First-principles data

TiSi3C4 [P3m1]
functional: AM05
harmonic mean of the directional hole effective masses: 0.717 m_e

tetragonal ordered Sn0.25Si0.75 [P-4m2, tetragonal], Bi on the Sn site, 1-in-8 replacement
functional: GGA-PBEsol
lattice parameter a: 4.021 Å
unit-cell parameter c: 5.773 Å
average of the 4 shortest interatomic distances from the doping site: 2.668 Å
change in average atomic volume: 0.395 %

(110) β-gallium(III) nitride surface, 11.1 Å thick film
functional: PET-OMat-S (machine-learned potential)
E_surf: 1.74 J/m2

orthorhombic BaTiO3 (barium titanium oxide) [Cmm2, orthorhombic], neutral Ba vacancy, biaxially strained by +2.4% in the (110) plane, supercell of 30 atoms, pure-element chemical potentials
functional: GGA-PBE
remark: doubtful
defect formation energy: 8.48 eV

BiSc2SbSe2Te4, atomically thin sheet
functional: HSE06 hybrid DFT
remark: doubtful
conduction band minimum below the vacuum level: 4.40 eV

(100) tetragonal TaNbN surface [P4/nmm, tetragonal], 4.7 Å thick film
functional: GGA-PBEsol
E_surf: 2.74 J/m2

fcc metallic lithium
functional: GGA-PBEsol
average volume per atom: 20.2 Å^3/atom
expt.: volume 21.35 Å³/atom (diffraction)

MoRe3S4Te4 [R3m], neutral Re interstitial, 48-atom cell
functional: GGA-PBE
N(E) within ~0.4 eV of E_F: 0.211 states/eV per atom